BaBePO4F in Cc | r2SCAN+rVV10 | density 4.41 g/cm³ | formation energy ΔE_cp relative to the most competing phases -28 meV per atom | cohesive energy (E_coh) 5.96 eV per atom [observed: BaBePO4F (babefphite, P1): density 4.31 g/cm³ (measured specific gravity, natural mineral)]
PbSe2 (lead diselenide) in I4/mcm | r2SCAN | shear modulus μ 21 GPa | Young's modulus (Y) 54 GPa
Ga2Co3Ge2 in Immm | r2SCAN+rVV10 | largest local moment 0.80 μB | μ_0M_s 0.19 T | spin polarization ratio at the Fermi energy (absolute value) 3 % | energy of the lowest non-ferromagnetic order relative to the ferromagnetic state 12 meV per magnetic atom
Ba3SiO5 (tribarium silicate) in I4/mcm, (101) surface | r2SCAN+rVV10 (remark: about 2.0 eV less on a face of like energy) | electron affinity (semilocal DFT) 0.51 eV | VBM depth below vacuum (semi-local functional) 4.44 eV
Mg2AgKF6 in P4/mmm | a hybrid's calculation of manganese's light (HSE06 ΔSCF on r2SCAN+U's structure, scaled to measurement) | Mn²⁺ emission energy 2.078 eV
Nb2SrO4 in Pmmn, non-spin-polarized | r2SCAN | calculated minimum direct band gap 1.66 eV
Pd3PrS4 in Pm-3n, (110) surface | RPBE | specific surface energy 0.60 J/m²
Pd3CaBa2O6 in Fmmm, neutral O vacancy | r2SCAN | change in total supercell magnetisation on introducing a vacancy 0.00 μB